Simulation summary

When O6Sb2U (C2/m) is measured, the volume is 14.96 Å³/atom (diffraction). O6Sb2U (C2/m) was studied in rVV10, where its volume equals 15.3 Å³ per atom. FeV2 (I4/mmm) was studied in SevenNet-0 (machine-learned potential), where its volume equals 12.0 Å³ per atom. Within DFT (PBEsol), CdHgC2N4 (R-3m) (1 + 1 superlattice) is found to have a volume of 13.4 Å³ per atom. GeLa4PTe2 (Cmmm) was studied in HSE06 hybrid DFT, where its volume equals 31.4 Å³ per atom. Within PET-OMat-S (machine-learned potential), PdPtSi (P4/nmm) is found to have a volume of 15.3 Å³ per atom. BRuY2Zn (P4/mmm) was studied in DFT (PBEsol), where its volume equals 19.5 Å³ per atom. Within DFT (PBEsol), GeO4Sn (P-421m) (2 + 2 superlattice) is found to have a volume of 10.8 Å³ per atom. YSi3 (Cmcm) was studied in N12, where its volume equals 17.4 Å³ per atom. ScSbIn2O6 (R3) (1 + 1 superlattice) was studied in HSE06 hybrid DFT, where its volume equals 13.1 Å³ per atom. Within optPBE-vdW, Pd2S (P63/mmc) is found to have a volume of 16.5 Å³ per atom. W2C3 (Cmcm) was studied in r2SCAN meta-GGA, where its volume equals 9.6 Å³ per atom. Within DFT-LDA, AsGe2P (Aem2) (2 + 2 superlattice) is found to have a volume of 18.8 Å³ per atom. BaCoMg2 (Cmcm) was studied in DFT (PBEsol), where its volume equals 24.4 Å³ per atom. NbNiPt (Pmmn) (2 + 2 superlattice) was studied in BLYP, where its volume equals 15.4 Å³ per atom. AsCa2PPbSn (P4mm) (1 + 1 superlattice) was studied in DFT (PBEsol), where its volume equals 26.5 Å³ per atom. Within SevenNet-0 (machine-learned potential), GeIr2Sc (I4/mmm) is found to have a volume of 15.5 Å³ per atom. Within MS-PBEl, As2LaTe2Y (P21/m) (2 + 2 superlattice) is found to have a volume of 27.2 Å³ per atom. Within DFT (PBEsol), CaORh (P42/mmc) is found to have a volume of 15.3 Å³ per atom. AlInN4Sc2 (Pm) was studied in r2SCAN meta-GGA, where its volume equals 13.5 Å³ per atom. Ag2LuTe4Y (P-3m1) (1 + 1 superlattice) was studied in r2SCAN meta-GGA, where its volume equals 28.5 Å³ per atom. As measured, NbPtSi (Pnma) has a volume of 15.00 Å³/atom (diffraction). NbPtSi (Pnma) was studied in r2SCAN meta-GGA, where its volume equals 15.2 Å³ per atom. Ca2ZrSiO6 (P4/mmm) (1 + 1 superlattice) was studied in DFT (PBEsol), where its volume equals 11.6 Å³ per atom. Within PET-MAD-S 1.6 (machine-learned potential), CuGaNSr (P4/nmm) is found to have a volume of 17.2 Å³ per atom. Ga4AsPSb2 (C2/m) (1 + 1 superlattice) was studied in MACE-MPA-0 (machine-learned potential), where its volume equals 20.9 Å³ per atom.